Computed values

When rhombohedral AgCu$_{3}$Co$_{2}$Bi$_{2}$ (R3m, #160) is calculated with MACE-MPA-0 (machine-learned potential) (remark: without LO-TO splitting), the highest optical phonon frequency at Γ is 228 1/cm.

We ran SevenNet-0+D3(BJ) (machine-learned potential) on rhombohedral RbKSn$_{2}$O$_{3}$ (R-3m, #166) (remark: without LO-TO splitting) and found that its highest optical phonon frequency at Γ is 610 1/cm.

We ran PBEsol on orthorhombic SnWO$_{5}$ (Pmc2$_{1}$, #26) (under uniaxial strain of +2% in the [001] direction) (remark: without LO-TO splitting) and found that its highest optical phonon frequency at Γ is 1016 1/cm.

When 1T-HfSe$_{2}$ (P-3m1, #164) ((0001) plane strained biaxially by -1.5%) is calculated with optB86b-vdW (remark: without LO-TO splitting), the highest optical phonon frequency at Γ is 223 1/cm.

When trigonal Zn$_{3}$SSe$_{2}$ (P3m1, #156) is calculated with PBEsol (remark: without LO-TO splitting), the highest optical phonon frequency at Γ is 308 1/cm.

When tetragonal RuNiAl$_{2}$ (P4/mmm, #123) (under uniaxial strain of +1.6% in the [001] direction) is calculated with RPBE (remark: without LO-TO splitting), the highest optical phonon frequency at Γ is 349 1/cm.

When orthorhombic Ba$_{2}$BiTaO$_{6}$ (Pmm2, #25) (+4.5% biaxial strain parallel to (100), zero out-of-plane strain) is calculated with PBE (remark: without LO-TO splitting), the highest optical phonon frequency at Γ is 749 1/cm.

We ran MACE-MPA-0 (machine-learned potential) on trigonal EuSiSb$_{2}$ (P3m1, #156) (remark: without LO-TO splitting) and found that its highest optical phonon frequency at Γ is 321 1/cm.

When hexagonal TiS (P6$_{3}$/mmc, #194) (under uniaxial strain of +3% in the [11-20] direction) is calculated with PBEsol (remark: without LO-TO splitting), the highest optical phonon frequency at Γ is 360 1/cm.

We ran PBEsol on Cs2SnI6 (Fm-3m) (+2% uniaxial strain along [001], other dimensions held) (remark: without LO-TO splitting) and found that its highest optical phonon frequency at Γ is 157 1/cm.

We ran PBEsol on LaAlH6 (R-3m) (+0.5% biaxial strain in the (0001) plane) (remark: without LO-TO splitting) and found that its highest optical phonon frequency at Γ is 1614 1/cm.

When β-HgS (F-43m, #216) is calculated with PBEsol (remark: without LO-TO splitting), the highest optical phonon frequency at Γ is 176 1/cm. Measurements on HgS (F-43m) find a highest zone-centre phonon of 177 cm⁻¹ (film, optical spectra).

When Ga4TeSe3 (P3m1) (-3% biaxial strain in the (0001) plane) is calculated with PET-MAD-S 1.6+D3(BJ) (machine-learned potential) (remark: without LO-TO splitting), the highest optical phonon frequency at Γ is 315 1/cm.

We ran LDA on half-Heusler TiNiGe (remark: without LO-TO splitting) and found that its highest optical phonon frequency at Γ is 296 1/cm.

We ran r²SCAN on cubic Fe$_{3}$Al (Fm-3m, #225) (remark: without LO-TO splitting) and found that its highest optical phonon frequency at Γ is 355 1/cm.

We ran PET-MAD-S 1.6 (machine-learned potential) on orthorhombic ordered Cd$_{0.25}$Zn$_{0.75}$S$_{0.25}$Te$_{0.75}$ (Pmm2, #25) (remark: without LO-TO splitting) and found that its highest optical phonon frequency at Γ is 270 1/cm.